Formula & Symmetry & expt. & Functional & Result \\
\hline
Sc$_2$BaS$_4$ & P2$_1$/m, No. 11 & - & r2SCAN+rVV10 & volume 25.5 Å³/atom \\
CsCl-type cesium iodide & Pm$\bar{3}$m, No. 221 & - & r2SCAN+rVV10 & net magnetic moment 0.00 μB/atom \\
NaLiSb4 & C2/m & - & HSE & calculated least direct gap 0.59 eV; calculated band gap with spin-orbit coupling 0.46 eV; density 4.75 g/cm³; energy above competing phases 54 meV/atom \\
Cs$_2$KOsO$_6$ & Imm2, No. 44 & - & r²SCAN & largest atomic moment 0.31 μB; magnetisation 0.00 T; lead of parallel spins over the best other order -3 meV per magnetic atom \\
CrBe$_4$O$_5$ & P4$_2$/mmc, No. 131 & - & PBE+U & formation energy -2.77 eV/atom \\
RbTiSe2 & R-3m & - & GGA-PBE & formation energy -1.15 eV/atom \\
iron(II) oxide & I4$_1$/acd, No. 142 & FeO (Fm-3m): ordered moment 4.03 μB (for Fe, for the composition Fe₀.₉₉O, at 8 K, by neutron diffraction, on a powder) & r2SCAN+U & largest atomic moment 3.39 μB; magnetisation 0.00 T; lead of parallel spins over the best other order -62 meV per magnetic atom \\
SnLiTeI & P3m1, No. 156 & - & r2SCAN+rVV10 & density 4.90 g/cm³; energy above competing phases 31 meV/atom; cohesive energy 3.05 eV/atom \\
AlKRb$_2$F$_6$ & P$\bar{3}$m1, No. 164 & - & HSE & calculated band gap 7.38 eV \\
PdMgHoH & P$\bar{6}$2m, No. 189 & - & r²SCAN & density 7.61 g/cm³; states at Fermi level 0.422 per eV per atom \\
lanthanum magnesium titanate & P2$_1$/c, No. 14 & - & r²SCAN & density 6.06 g/cm³; energy above competing phases -29 meV/atom; cohesive energy 6.70 eV/atom \\
Ba2FeVO5 & Cmmm & - & r2SCAN+U & density 6.09 g/cm³; energy above competing phases 139 meV/atom \\
TcRbF$_4$ & C2/c, No. 15 & - & r2SCAN+rVV10 & volume 15.3 Å³/atom \\
AuRb$_3$S & P6$_3$/mmc, No. 194 & - & HSE & calculated least direct gap 2.64 eV \\
WCu$_2$Cl$_6$ & P2$_1$/c, No. 14 & - & r²SCAN & largest atomic moment 1.19 μB; magnetisation 0.00 T; lead of parallel spins over the best other order -15 meV per magnetic atom \\
CoTa$_5$Ge$_2$ & I4/mcm, No. 140 & - & GGA-PBE & density 14.11 g/cm³; energy above competing phases -12 meV/atom; cohesive energy 6.98 eV/atom; states at Fermi level 0.64 per eV per atom \\
Ni$_3$Zn$_2$SbO$_8$ & R$\bar{3}$m, No. 166 & - & r²SCAN & largest atomic moment 1.41 μB; magnetisation 0.00 T; size of the spin polarisation at Fermi level 0.0 %; lead of parallel spins over the best other order -8 meV per magnetic atom \\
NbO$_2$I & Pnma, No. 62 & - & HSE06+D3 & volume 18.5 Å³/atom \\
PdNi & P4/nmm, No. 129 & - & r²SCAN & formation energy 0.01 eV/atom \\
Al$_2$SiO$_2$N$_2$ & R3m, No. 160 & Al2SiO2N2 (beta-sialon, P63/m): band gap 5.0 eV (ceramic) & HSE & calculated band gap 4.77 eV \\
Ti$_2$MnCl$_6$ & P$\bar{3}$1m, No. 162 & - & r2SCAN+U+rVV10 & calculated least direct gap 2.10 eV \\
W$_2$Y$_3$LuO$_{12}$ & P2/c, No. 13 & - & r2SCANh & net magnetic moment 0.00 μB/atom \\
Rb2CuInCl6 & P-3m1 & - & r2SCAN+rVV10 & volume 25.9 Å³/atom \\
Mn$_7$CaO$_{12}$ & Im$\bar{3}$, No. 204 & Mn7CaO12 (R-3): volume 10.01 Å³/atom (250 K, diffraction) & r2SCAN+rVV10 & volume 9.9 Å³/atom \\